First-principles data

With rSCAN, we obtain for ScTaO4 (scandium orthotantalate) (space group P-4m2, #115) (remark: doubtful: it includes the strain energy of another functional's geometry) an E_f of -3.4 eV atom⁻¹.

Calculations on intermetallic Y4Co3Ga16 (space group P4/mmm, #123) with PBE yield an E_f of -0.5 eV atom⁻¹.

With revPBE, we obtain for barium scandium tantalum oxide (Ba2ScTaO6) (space group P4/mmm, #123) (remark: doubtful: it includes the strain energy of another functional's geometry) an E_f of -3.1 eV atom⁻¹.

With PET-MAD-S 1.6 (machine-learned potential), we obtain for As2Sb2SeTe5 (space group Pm, #6) an E_f of -0.1 eV atom⁻¹.

With PET-MAD-S 1.6 (machine-learned potential), we obtain for ZnSiN2 (zinc silicon nitride) (space group P-6m2, #187) (remark: doubtful: it includes the strain energy of another functional's geometry) an E_f of 0.3 eV atom⁻¹.

With optB88-vdW, we obtain for a free-standing 2D crystal of HfSeTe (remark: doubtful: it includes the strain energy of another functional's geometry) an E_f of -1.1 eV atom⁻¹.

With MACE-MPA-0 (machine-learned potential), we obtain for Sr2TiRuO6 (space group P4/mmm) an E_f of -2.6 eV atom⁻¹.

Calculations on lanthanum ruthenium aluminum oxide (La2RuAlO6) (space group P4/mmm, #123) with PBE (remark: doubtful: it includes the strain energy of another functional's geometry) yield an E_f of -2.6 eV atom⁻¹.

Calculations on intermetallic ZrAg5Sn2 (space group Pmm2, #25) with MACE-MPA-0 (machine-learned potential) yield an E_f of -0.1 eV atom⁻¹.

Calculations on rock-salt stannous telluride with r²SCAN (remark: doubtful: it includes the strain energy of another functional's geometry) yield an E_f of -0.3 eV atom⁻¹. Measurements on SnTe (Fm-3m) find a formation enthalpy of -61.1 kJ/mol, or -0.317 eV/atom (cubic).

Calculations on gallium indium aluminum nitride (GaInAl2N4) (space group P4/mmm, #123) with PBE (remark: doubtful: it includes the strain energy of another functional's geometry) yield an E_f of -0.4 eV atom⁻¹.

With PBEsol, we obtain for Ga5P4As (space group R3m, #160) an E_f of -0.4 eV atom⁻¹.

With BLYP, we obtain for HfTiO4 (space group P-4m2) an E_f of -3.4 eV atom⁻¹. Measurements on HfTiO4 (orthorhombic alpha-PbO2 type, disordered, Pbcn) find a formation enthalpy of -2034 kJ/mol (powder, 298 K, oxide-melt solution calorimetry with tabulated oxide enthalpies).

With MACE-MPA-0 (machine-learned potential), we obtain for intermetallic WMoCo6 (space group P-6m2, #187) an E_f of -0.1 eV atom⁻¹.

Calculations on calcium zirconium titanium oxide (Ca2ZrTiO6) (space group R3m, #160) with PBE (remark: doubtful: it includes the strain energy of another functional's geometry) yield an E_f of -3.1 eV atom⁻¹.

Calculations on CsPbICl2 (space group P4/mmm) with r²SCAN+D3(BJ) yield an E_f of -1.6 eV atom⁻¹.